DFT results

1. Al (Fmmm): SCAN electronic density of states near the Fermi level (within about 0.4 eV) 0.370 states/eV per atom
2. NiAs-type SnCu (P63/mmc), -1.2% biaxial strain in the (0001) plane: SevenNet-l3i5 (machine-learned potential) energy difference ΔE with respect to the unstrained lattice 1.827 meV per atom, mean in-plane stress σ∥ (positive = tensile) -1.267 GPa
3. RuNbSb half-Heusler: LDA wavenumber of the lowest-lying optical phonon at the Brillouin zone centre (negative if imaginary) 191.8 cm^-1
4. PtHfSi (F-43m): PBEsol on HSE06 bands with spin–orbit coupling electron mobility averaged over all directions at 300 K 56.76 cm2/V·s, 300 K electron mobility averaged within the strain plane 56.76 cm2/V·s, electron mobility perpendicular to the strained plane at 300 K 56.76 cm2/V·s, hole mobility at 300 K averaged over x, y and z 126.3 cm2/V·s, μp (∥ strained plane, avg., 300 K) 126.3 cm2/V·s, μh (300 K, perpendicular to the strained plane) 126.3 cm2/V·s
5. AlInP2 (P-4m2): GGA-PBEsol ω_max(Γ) of the simulation cell 412.2 cm^-1, energy of mixing ΔE_mix (reference states: InP and AlP, both in space group F-43m) 10.75 meV per atom
6. ZnTe, biaxially strained by -3.6% in the (001) plane, cell otherwise fixed: LDA CBM effective mass 0.09 m0 [observed: unstrained ZnTe (F-43m): electron mass = 0.12 m_e (average weighted mass)]
7. cubic perovskite MgRbF3 (Pm-3m): GW (G₀W₀@PBEsol) calculated band-gap energy 11.27 eV
8. marcasite-type FeSe2: PET-OMAD-S (machine-learned potential) Hill shear modulus 90.51 GPa, Hill Young's modulus EH 219.3 GPa, ω_max(Γ) of the simulation cell 303.5 cm^-1, Voigt-Reuss-Hill Poisson ratio ν_VRH 0.212, longitudinal sound speed in the polycrystalline material 5.763 km/s, transverse acoustic velocity vT in polycrystalline form 3.486 km/s
9. H-phase AlTi2N, 10 GPa: GGA-PBEsol bulk resistivity at room temperature 14.9 uOhm cm [observed: AlTi2N (MAX phase, P63/mmc) at ambient pressure: resistivity = 25 μΩ cm (300 K, residual resistivity ratio 8.5)]
10. W4Nb (R-3m): GGA-PBEsol bulk resistivity at room temperature 4.2 uOhm cm
11. rock-salt LiCl (Fm-3m): r²SCAN V/N 16.8 Å3/atom [observed: volume = 17.00 Å³/atom (diffraction)]
12. AlGa2P2As (I-4m2): GGA-PBEsol theoretical density 3.986 g/cm^3, nearest-neighbor distance averaged over all atoms 2.382 Å, lattice parameter a 3.909 Å, length of lattice vector c 16.54 Å, ⟨dNN⟩ (Ga site, 4-fold coordination) 2.401 Å